First-principles data

tungsten silicide [Pnma], biaxially strained by -1.6% in the (001) plane / rev-vdW-DF2 / DOS near E$_{F}$ (about ±0.4 eV) 0.106 states/eV per atom
La4SbSe2S [Fmmm] / r2SCAN / DOS near E$_{F}$ (about ±0.4 eV) 0.536 states/eV per atom
Sr-V-Al compound SrV$_{2}$Al$_{9}$ [P6/mmm] / WC / DOS near E$_{F}$ (about ±0.4 eV) 0.506 states/eV per atom
molybdenum manganese arsenide (MoMnAs) [P4/nmm] / optB86b-vdW / DOS near E$_{F}$ (about ±0.4 eV) 0.743 states/eV per atom / maximum atom-resolved spin moment 2.905 Bohr magnetons
Sc-V-Fe compound Sc$_{2}$V$_{3}$Fe [P6$_{3}$/mmc], lattice fixed to that of Sc$_{2}$Mn$_{3}$Fe / PBEsol / DOS near E$_{F}$ (about ±0.4 eV) 1.385 states/eV per atom
Ba5SrLa2Cd8 [I4/mmm], on the lattice of Ba5SrLa2In8 / r2SCAN / DOS near E$_{F}$ (about ±0.4 eV) 0.845 states/eV per atom
MoVSeTe3 [P3m1] / SOGGA / DOS near E$_{F}$ (about ±0.4 eV) 0.437 states/eV per atom / spin polarisation in the vicinity of the Fermi level -15.47 % / maximum atom-resolved spin moment 0.904 Bohr magnetons
indium mercury selenide (In$_{4}$HgSe$_{3}$) [P2/c] / SG4 / DOS near E$_{F}$ (about ±0.4 eV) 0.318 states/eV per atom
FeNi9Zn2 [P4/mmm] / MGGAC / DOS near E$_{F}$ (about ±0.4 eV) 0.657 states/eV per atom / spin polarisation in the vicinity of the Fermi level -50.80 % / maximum atom-resolved spin moment 3.197 Bohr magnetons
NbMoSeTe$_{3}$ [P$\bar{6}$m2], uniaxial [1$\bar{1}$00] strain of -2.25%, laterally clamped / r2SCAN+rVV10 / DOS near E$_{F}$ (about ±0.4 eV) 0.546 states/eV per atom / strain energy E$_{s}$ 5.312 meV per atom / uniaxial stress σ (positive in tension) -2.813 GPa
Fe5Ru4Si3 [Imm2], on the lattice of Fe5Co4Si3 / optPBE-vdW / DOS near E$_{F}$ (about ±0.4 eV) 0.773 states/eV per atom / spin polarisation in the vicinity of the Fermi level 16.80 % / maximum atom-resolved spin moment 2.502 Bohr magnetons
Ni-Hg-Ga compound Ni$_{2}$HgGa [P4$_{2}$/mmc], lattice fixed to that of Ir$_{2}$HgGa / PBEsol / DOS near E$_{F}$ (about ±0.4 eV) 0.673 states/eV per atom
Ba$_{3}$NiRu$_{2}$Ir$_{3}$As$_{6}$ [F222] / r2SCAN / DOS near E$_{F}$ (about ±0.4 eV) 0.544 states/eV per atom
Na$_{2}$Fe$_{2}$OSe$_{2}$ [I4/mmm], up-up-down-down spin configuration / PBEsol / DOS near E$_{F}$ (about ±0.4 eV) 0.593 states/eV per atom / maximum atom-resolved spin moment 3.240 Bohr magnetons / total energy with respect to the ferromagnetically initialised state -7.226 meV per Fe atom [measured: Na2Fe2OSe2 (I4/mmm): ordered moment 3 μB (powder, for Fe, 57Fe Mössbauer hyperfine field extrapolated to 0 K)]
ZnVO3 [C2/c], no spin / PBEsol / DOS near E$_{F}$ (about ±0.4 eV) 0.653 states/eV per atom / relative energy vs. FM start 112.2 meV per V atom
Ta-V-Ru compound Ta$_{2}$VRu$_{3}$ [P6$_{3}$/mmc] / optB88-vdW / DOS near E$_{F}$ (about ±0.4 eV) 1.076 states/eV per atom
hafnium zirconium ruthenium germanide (HfZr$_{2}$Ru$_{4}$Ge$_{4}$) [Immm] / PBEsol / DOS near E$_{F}$ (about ±0.4 eV) 0.663 states/eV per atom / shear modulus (VRH average) 73.69 GPa / E$_{Hill}$ 196.4 GPa / Hill-averaged Poisson ratio 0.333 / aggregate compressional wave velocity V$_{P}$ 5.458 km/s / transverse wave speed c$_{T}$ in a polycrystalline solid 2.734 km/s
C$_{12}$H$_{36}$Br$_{2}$P$_{4}$Tc [I$\bar{4}$2m], 3 GPa / rVV10 / DOS near E$_{F}$ (about ±0.4 eV) 0.057 states/eV per atom / spin polarisation in the vicinity of the Fermi level -80.66 % / maximum atom-resolved spin moment 0.673 Bohr magnetons
Ru-Co-Pt-Al compound Ru$_{4}$CoPt$_{3}$Al$_{8}$ [I4/mmm] / r2SCAN / DOS near E$_{F}$ (about ±0.4 eV) 0.173 states/eV per atom
ruthenium titanium tantalum oxide (RuTiTaO$_{6}$) [P4$_{2}$nm], biaxially strained by -1% in the (001) plane / BEEF-vdW / DOS near E$_{F}$ (about ±0.4 eV) 0.329 states/eV per atom / spin polarisation in the vicinity of the Fermi level -71.05 % / maximum atom-resolved spin moment 0.779 Bohr magnetons
NbMo3SSe7 [Pm] / vdW-DF-C09 / DOS near E$_{F}$ (about ±0.4 eV) 0.346 states/eV per atom
La8As2Te4SeS [C2/m] / HSE06 / DOS near E$_{F}$ (about ±0.4 eV) 0.361 states/eV per atom
Y6Rh2Al5SnGe4 [Amm2] / HSE06 / DOS near E$_{F}$ (about ±0.4 eV) 0.290 states/eV per atom
Hf5TiRh8In2 [P2/m], -2.4% biaxial strain in the (100) plane / HISS / DOS near E$_{F}$ (about ±0.4 eV) 0.426 states/eV per atom